1. WMoO6 (space group P4mm): PET-OMAD-S (machine-learned potential) atomic volume 13.9 Å³/atom
2. tetragonal rutile tin dioxide: MS2 atomic volume 12.1 Å³/atom [measured: volume = 11.92 Å³/atom (diffraction)]
3. AuLi2Sb (space group F-43m, cubic), +1.6% strain applied along the [111] axis: GGA-PBEsol electronic DOS in a window of about ±0.2 eV centered on the Fermi energy 0.083 states/eV per atom, energy relative to the unstrained structure 1.451 meV per atom, uniaxial stress (tension positive) 1.790 GPa
4. ZnMg3O4 (space group Cmmm, orthorhombic): GGA-PBE cell parameter a 6.036 Å, unit-cell edge length b 8.542 Å, cell length c 3.023 Å, density ρ 4.310 g/cm^3, nearest-neighbor distance averaged over all atoms 2.123 Å, d_min(Zn–any atom) 2.159 Å
5. SnSi4C5 (space group P3m1, trigonal), +3.38% shear, axes [1-100] and [11-20]: HSE06@PBE calculated energy gap 1.45 eV
6. Nb3Ti2N5 (space group C2/m, monoclinic): GGA-PBEsol formation energy -1.52 eV atom⁻¹
7. MoWS3Se (space group Cm, monoclinic), +1.5% biaxial strain in (100), no Poisson relaxation: r2SCAN+rVV10 orientationally averaged effective hole mass (harmonic average) 0.713 m_0
8. Pd6FeMn (space group Fm-3m, cubic), (001) plane strained biaxially by -1.5%: r²SCAN net magnetic moment μ 1.16 μ_B/atom
9. CuNbO3 (space group R-3c), -1.2% uniaxial strain along [1-100]: LDA calculated E_g (direct) 0.439 eV [measured: unstrained CuNbO3 (C2/m): smallest direct gap = 2.09 eV (powder, diffuse reflectance)]
10. RhRu2 (space group Cmcm, orthorhombic), (100) plane strained biaxially by -2%: GGA-PBE calculated energy gap 0.00 eV
11. cubic perovskite cesium lead fluoride: PBEsol+D3(BJ) formation energy -2.66 eV atom⁻¹
12. zirconium titanate (space group Pmn21, orthorhombic), (001) plane strained biaxially by -0.5%: GGA-PBE (remark: doubtful) electron effective mass m* 1.66 m_0
13. Al4NiPt3 (space group R3, rhombohedral): TPSS atomic volume 14.1 Å³/atom
14. Ni6PtFe (space group Cmcm, orthorhombic), (010) plane strained biaxially by -0.75%: GGA-PBE electronic DOS in a window of about ±0.4 eV centered on the Fermi energy 1.118 states/eV per atom, spin polarization ratio near the Fermi energy -55.99 %, maximum atom-resolved spin moment 2.844 Bohr magnetons
15. Ag (space group Fm-3m): GFN1-xTB (tight binding) atomic volume 18.9 Å³/atom [measured: volume = 17.05 Å³/atom (293 K, diffraction)]
16. Zn2As3I (space group C2/c, monoclinic), -1.5% strain applied along the [010] axis: PET-OMat-S (machine-learned potential) atomic volume 24.2 Å³/atom
17. R8 silicon (space group R-3, rhombohedral), (0001) plane strained biaxially by -2%: SCC-DFTB (tight binding) (remark: without LO-TO splitting) top zone-centre optical mode 500 cm^-1 [measured: unstrained Si (diamond, Fd-3m): highest zone-centre phonon = 520.2 cm⁻¹ (single crystal, 298 K, Raman scattering)]
18. BiSb3Te6 (space group Cm, monoclinic), (100) plane strained biaxially by -1.2%: PBE+D3(BJ) cell parameter a 20.38 Å, unit-cell edge length b 4.248 Å, cell length c 7.367 Å, density ρ 7.025 g/cm^3, nearest-neighbor distance averaged over all atoms 3.024 Å, smallest first-neighbour distance of bismuth 3.058 Å
19. Ga5P3As2 (space group R3m): PET-MAD-S 1.6 (machine-learned potential) atomic volume 21.2 Å³/atom
20. ilmenite-type lithium metaarsenate, (0001) plane strained biaxially by +1.6%: LDA calculated energy gap 3.19 eV
21. HfBaN2 (space group R3m, rhombohedral), (0001) plane strained biaxially by -2.4%: LDA atomic volume 18.1 Å³/atom
22. Ga6Co6Mg (space group P6/mmm, hexagonal): GGA-PBEsol (remark: doubtful) net magnetic moment μ 0.26 μ_B/atom
23. Fe2Mn (space group P-3m1, trigonal), +1.5% biaxial strain in (10-10), no Poisson relaxation: GGA-PBEsol electronic DOS in a window of about ±0.2 eV centered on the Fermi energy 1.317 states/eV per atom, average band velocity magnitude at E_F 2.561 10⁵ m/s, spin polarization ratio near the Fermi energy 56.31 %, maximum atom-resolved spin moment 2.108 Bohr magnetons
24. tungsten triselenide (space group P-421m, tetragonal): RPBE calculated energy gap 0.62 eV